First-principles data

Task: estimate the MS2 result for Ti6C5S (space group C2/m).
Answer: calculated bandgap energy 0.00 eV

Q: What does r2SCAN+D3(BJ)-ATM give for Ti2TaMoC3 (space group P-1) (P-1 order with 80% unlike pairs)?
A: The calculated bandgap energy is 0.00 eV.

Task: estimate the HSE06 hybrid DFT result for Pd3Pt2Si4 (space group P3m1).
Answer: calculated bandgap energy 0.00 eV

Task: estimate the r2SCAN+D3(BJ) result for Ge3Cl8 (space group F-43c) (at p = 2 GPa).
Answer: calculated bandgap energy 4.07 eV

Task: estimate the DFT (PBEsol) result for titanium(III) nitride (TiN) (space group P-6m2).
Answer: calculated bandgap energy 0.00 eV
When TiN (phase not stated) is measured, the band gap is 0 eV (metallic, no gap).

Task: estimate the HSE06 hybrid DFT result for AlFe5Si4 (space group P4/mmm).
Answer: calculated bandgap energy 0.00 eV

Q: What does SCAN give for TaRb3CO8 (space group Cm)?
A: The calculated bandgap energy is 4.16 eV.

Task: estimate the r2SCANh result for YScIn2N4 (space group I-4m2) (on the lattice of YScGa2N4).
Answer: calculated bandgap energy 2.50 eV

Task: estimate the HSE06 hybrid DFT result for VZrPtTe6 (space group Cm).
Answer: calculated bandgap energy 0.00 eV

Q: What does MGGAC give for HI3 (space group P21/m) (at p = 3 GPa)?
A: The calculated bandgap energy is 1.05 eV.

Q: What does AM05 give for In2Zn2O5 (space group P-3m1)?
A: The calculated bandgap energy is 1.02 eV.
Experiment gives In2Zn2O5 (phase not stated) a band gap of 2.9 eV (3.6e+20 carriers per cm³).

Q: What does WC give for Al5CuPtAg (space group P4mm) (under uniaxial strain of +0.75% in the [001] direction)?
A: The calculated bandgap energy is 0.00 eV.

Q: What does HSE06 hybrid DFT give for CdBe2Se3 (space group Cc) (at the lattice parameters of Be2ZnSe3)?
A: The calculated bandgap energy is 3.37 eV.

Task: estimate the r2SCAN meta-GGA result for Ce4Pt3GeIn2 (space group Amm2).
Answer: calculated bandgap energy 0.00 eV

Task: estimate the revM11 result for BeHgSnSe4 (space group I-4).
Answer: calculated bandgap energy 5.68 eV

Task: estimate the HSE06+D3(BJ) result for beta-divanadium pentoxide (space group P21/m) ((001) plane strained biaxially by -1%).
Answer: calculated bandgap energy 2.91 eV
Experimentally, unstrained V2O5 (Pmmn) has an optical gap of 2.31 eV (powder, diffuse reflectance).